{"compound": "CuNd2O4", "space_group": "I4/mmm", "system": "-0.75% biaxial strain in the (001) plane", "method": "PBEsol", "mean atomic volume [Å³/atom]": 12.6, "measured": "unstrained CuNd2O4 (I4/mmm): volume = 13.53 Å³/atom (diffraction)"}
{"compound": "CInZr2 MAX phase", "system": "+1% biaxial strain in the (0001) plane", "method": "PBEsol", "mean atomic volume [Å³/atom]": 18.2}
{"compound": "MoTi", "space_group": "Cmmm", "system": "+1% uniaxial strain along [010]", "method": "SevenNet-l3i5 (machine-learned potential)", "mean atomic volume [Å³/atom]": 16.1}
{"compound": "NbO4V", "space_group": "Pmmm", "method": "PBE", "mean atomic volume [Å³/atom]": 11.2}